Computed values

ScBi2FeO6 [R3] (+6.75% shear strain between [11-20] and [0001]) was studied in r2SCAN+rVV10 (remark: not the ground state), where its maximum local spin moment equals 3.840 μB. Th5Sb3 [P6_3/mcm, hexagonal] (at 8 GPa) was studied in AM05, where its computed electronic band gap equals 0.0 eV. Within DFT (PBE), ZrCu [Pm-3m, cubic] is found to have a volume of 17 Å^3/atom. Within vdW-DF-cx, BiFeCaPbO6 [F-43m, cubic] is found to have a maximum local spin moment of 2.387 μB. Within PBEsol+D3(BJ), zinc-blende SiGe [F-43m, cubic] is found to have a computed electronic band gap of 0.4 eV. Measurements on Si0.5Ge0.5 (alloy, amorphous) find an optical gap of 1.43 eV (film, hydrogenated a-Si,Ge:H, about 50 at.% Ge, magnetron sputtered, Tauc plot). Within PET-OMat-S (machine-learned potential), CoGe [R-3m] (+1% biaxial strain in the (11-20) plane) is found to have an energy difference ΔE with respect to the unstrained lattice of 1.616 meV atom⁻¹ and an avg. in-plane stress (+ = tension) of 2.036 GPa. Within DFT (PBE), AlInScN3 [P3m1, trigonal] (-2.25% biaxial strain in the (10-10) plane) is found to have a hole effective mass (harmonic mean over directions) of 0.679 m_0. Within vdW-DF-cx, Ta3AlC2 [P63/mmc] is found to have a mean density of states in a window of roughly ±0.4 eV centred on EF of 0.193 states/eV per atom. Pd2HoCa [Fm-3m, cubic] (-1.5% biaxial strain in the (001) plane) was studied in DFT (PBE) (remark: not the ground state), where its ⟨vF⟩ equals 0.396 10⁵ m/s, its spin polarization ratio near the Fermi energy equals -95.35 % and its maximum local spin moment equals 3.598 μB. copper cobalt tin selenide [Fmm2, orthorhombic] (+3% uniaxial strain along [001]) was studied in DFT (PBEsol), where its mean density of states in a window of roughly ±0.4 eV centred on EF equals 0.495 states/eV per atom, its maximum local spin moment equals 1.801 μB, its energy difference ΔE with respect to the unstrained lattice equals 2.422 meV atom⁻¹ and its uniaxial stress (tension positive) equals 1.190 GPa. löllingite-type ruthenium diarsenide (-1.5% uniaxial strain along [010]) was studied in DFT (PBE) (remark: without LO-TO splitting), where its top zone-centre optical mode equals 299 cm⁻¹. Within DFT (PBE), cubic Laves phase lanthanum dialuminide [Fd-3m, cubic] (remark: without LO-TO splitting) is found to have a top zone-centre optical mode of 313 cm⁻¹. Within MACE-MPA-0+D3(BJ) (machine-learned potential), Al2InP3 [P3m1, trigonal] (at 8 GPa) is found to have a volume of 20 Å^3/atom. Within DFT (PBE), PZT 50/50 [Pmm2, orthorhombic] (+2% uniaxial strain along [001]) (remark: doubtful) is found to have a hole effective mass (harmonic mean over directions) of 0.584 m_0. Within DFT (PBE), TaGe [F-43m, cubic] is found to have a Fermi-level density of states of 0.816 states/eV per atom and a ⟨vF⟩ of 3.895 10⁵ m/s. Within DFT (PBE), A-site-ordered perovskite BaLaCo2O6 [P4/mmm] (remark: doubtful) is found to have a magnetic moment per atom of 0.4 Bohr magnetons per atom. Experimentally, it has a saturation moment per atom of 0.3 μB (5 K, SQUID magnetometry). Within DFT (PBEsol), Ge2ZrSiN4 [I-4] is found to have an enthalpy of formation of -0.3 eV atom⁻¹. 4H-Ge [P63/mmc] (-3% biaxial strain in the (0001) plane) was studied in DFT (PBEsol), where its energy difference ΔE with respect to the unstrained lattice equals 22.32 meV atom⁻¹ and its avg. in-plane stress (+ = tension) equals -5.445 GPa. Within SCAN, WC-type tantalum arsenide is found to have a volume of 17 Å^3/atom. zircon-type lutetium orthovanadate [I4_1/amd, tetragonal] (+4.5% uniaxial strain along [001], other dimensions held) was studied in PET-OMat-S (machine-learned potential), where its minimum optical phonon frequency ω_min at the Γ point (imaginary modes negative) equals 70.13 cm⁻¹. SbB2N3 [C2/m, monoclinic] was studied in rev-vdW-DF2, where its average electron effective mass equals 0.58 m_0. InLiTl2Cl6 [P-3m1, trigonal] was studied in MACE-MPA-0 (machine-learned potential), where its elastic tensor component C11 equals 15.07 GPa, its elastic tensor component C12 equals 10.43 GPa, its elastic tensor component C13 equals 1.06 GPa, its elastic tensor component C33 equals 27.65 GPa and its elastic tensor component C44 equals -1.00 GPa. Within PBE+U, RhSbCo2O6 [R3, rhombohedral] is found to have an enthalpy of formation of -1.5 eV atom⁻¹. GeSi3 [Pmn2_1, orthorhombic] (+1.5% biaxial strain in the (010) plane) was studied in GFN1-xTB (tight binding), where its computed minimum direct energy gap equals 0.366 eV. Within MACE-MPA-0+D3(BJ) (machine-learned potential), BiCs2SbO4 [C2, monoclinic] (C2 order with 33% unlike pairs) is found to have an enthalpy of formation of -1.6 eV atom⁻¹. Within DFT (PBE), Pt2LaSi [R-3m, rhombohedral] (+1% uniaxial strain along [11-20]) is found to have a volume of 21 Å^3/atom. AuAgK4P2 [C2/m, monoclinic] (C2/m order with 33% unlike pairs) was studied in DFT (PBEsol), where its volume equals 27 Å^3/atom. GaB3N3P [P3m1, trigonal] (on the lattice of AlB3N3P) was studied in HSE06@PBE, where its computed electronic band gap equals 1.3 eV. Within DFT (PBEsol), AuScGe [P6_3mc, hexagonal] (+2% biaxial strain in the (11-20) plane) (remark: doubtful: the average over energy may be far from the value at the Fermi level itself, and can even change the other way) is found to have a mean density of states in a window of roughly ±0.2 eV centred on EF of 0.317 states/eV per atom. Pt3B [Pnma] was studied in DFT (r2SCAN), where its enthalpy of formation equals -0.2 eV atom⁻¹. Fe13Mn3 [P4/mmm] was studied in WC, where its mean density of states in a window of roughly ±0.4 eV centred on EF equals 1.123 states/eV per atom, its spin polarization ratio near the Fermi energy equals 43.13 % and its maximum local spin moment equals 2.338 μB. Within DFT (PBEsol), Ag3In [P-3m1] (+2.4% biaxial strain in the (0001) plane) (remark: without LO-TO splitting) is found to have a top zone-centre optical mode of 167 cm⁻¹.